First-principles data

Within PBEsol, K2NaCl3 (P-3m1, #164) ((0001) in-plane biaxial strain of -1.5%) is found to have a static dielectric constant of 5.4.
Within LDA, KRbSn2O3 (R-3m, #166) ((0001) in-plane biaxial strain of +0.8%) (remark: doubtful) is found to have a static dielectric constant of 12.9.
wurtzite LiF was studied in LDA, where its static dielectric constant equals 4.2. Experimentally, LiF (phase not stated) has a static permittivity of 8.9 (at 10 GHz, extrapolated from powder-resin mixtures with Lichtenecker's law, density corrected, powder-resin mixture measurements).
Within PBE, SrPbTi2O6 (Pmm2) is found to have a static dielectric constant of 25.6. In experiments on SrPbTi2O6 (alloy, P4mm), the static permittivity is 813 (298 K, dielectric measurement at 100 Hz).
wurtzite ZnSe (P6_3mc, #186) was studied in PBEsol (remark: doubtful), where its static dielectric constant equals 10.0. In the lab, ZnSe (zincblende, F-43m) shows a static permittivity of 9.2.
Li2ZrTeO6 (R3, #146) ((0001) in-plane biaxial strain of +0.8%) was studied in PBE, where its static dielectric constant equals 23.8.
rock-salt AgCl (Fm-3m) (-3% biaxial strain in the (111) plane, other dimensions held) was studied in PBE, where its static dielectric constant equals 11.4. Experimentally, unstrained AgCl (Fm-3m) has a static permittivity of 12.3 (at 2 MHz).
Within PBEsol, Li3VO4 (Pmn2_1, #31) ((001) in-plane biaxial strain of +0.75%) is found to have a static dielectric constant of 6.8. Measurements on unstrained Li3VO4 (Pmn21) find a static permittivity of 6.65 (powder, microwave dielectric measurement).
Within r2SCAN+D3(BJ)-ATM, rock salt CaTe is found to have a static dielectric constant of 11.2.
AlN (in the GaN lattice) was studied in PBEsol, where its static dielectric constant equals 9.6. Experimentally, unstrained AlN (wurtzite, P63mc) has a static permittivity of 9.14.
Within PBEsol, CsLiO (Cmcm, #63) is found to have a static dielectric constant of 10.3.
Within PBE, hexagonal La2O3 (P-3m1, #164) (+1% uniaxial strain parallel to [0001]) is found to have a static dielectric constant of 30.9. Experimentally, unstrained La2O3 (P-3m1) has a static permittivity of 30 (approximate).
Within PBEsol, willemite-II Si3N4 is found to have a static dielectric constant of 9.5. Experiment gives Si3N4 (amorphous) a static permittivity of 7 (low-frequency).
sinoite (Si2N2O) was studied in PBEsol, where its static dielectric constant equals 6.2. Experiment gives it a static permittivity of 6.1 (orthorhombic, ceramic, sintered with Li2O additive).
ordered Hf0.75Ti0.25O2 (I-42m, #121) was studied in PBEsol, where its static dielectric constant equals 47.6.
OsP2 (Pnnm, #58) (in the OsAs2 lattice) was studied in PBE (remark: doubtful), where its static dielectric constant equals 41.4.
Within PBEsol, YScInN3 (Imm2, #44) (+3.6% shear deformation between [001] and [100]) is found to have a static dielectric constant of 53.4.
Cs2SiF6 (Fm-3m, #225) (in the Cs2GeF6 lattice) was studied in PBEsol, where its static dielectric constant equals 6.4.
ordered AlP0.25As0.75 (P-43m, #215) (-1% uniaxial strain parallel to [001]) was studied in PBEsol (remark: doubtful), where its static dielectric constant equals 11.3.
Cu2ScGaO4 (P-3m1) was studied in PBEsol, where its static dielectric constant equals 12.0.
Within PBE, ordered Al0.5Ga1.5O3 (R3, #146) ((0001) in-plane biaxial strain of -1.5%) is found to have a static dielectric constant of 13.9.
Within PBE, 6H-ZnS (P6_3mc, #186) (-3% uniaxial strain parallel to [0001]) is found to have a static dielectric constant of 9.2. Experimentally, unstrained ZnS (F-43m) has a static permittivity of 8.32 (experimental value quoted from earlier work).
Within PBE, ZnO (+2% uniaxial strain parallel to [0001]) (remark: doubtful) is found to have a static dielectric constant of 11.3. When unstrained ZnO (P63mc) is measured, the static permittivity is 9 (300 K, bulk).
Within PBEsol, O3-NaRhO2 (biaxially strained by +3% in the (0001) plane, cell otherwise fixed) is found to have a static dielectric constant of 11.7.
Within PBEsol, ordered Ge0.125Si0.875C (P3m1, #156) is found to have a static dielectric constant of 10.7.
Within PBEsol, trigonal Mg3As2 (biaxially strained by +2% in the (10-10) plane, cell otherwise fixed) (remark: doubtful) is found to have a static dielectric constant of 28.0.
Sr2TiSnO6 (I4/m, #87) (external pressure of 2 GPa) was studied in PBE, where its static dielectric constant equals 32.5.
NaCuHfN2 (P-4m2, #115) was studied in PBEsol (remark: doubtful), where its static dielectric constant equals 11.4.
ScTaO4 (P-1) (+1.5% uniaxial strain along [100]) was studied in PBEsol, where its static dielectric constant equals 20.3.
Within PBE, cubic HfO2 is found to have a static dielectric constant of 38.7. Experimentally, it has a static permittivity of 22 (single crystal, 298 K, stabilized with 15% yttria).
Within PBE, B4 MgO is found to have a static dielectric constant of 6.2. Experiment gives MgO (Fm-3m) a static permittivity of 9.95.
Within PBEsol, MgBr2 (P4_2/mnm, #136) is found to have a static dielectric constant of 9.6.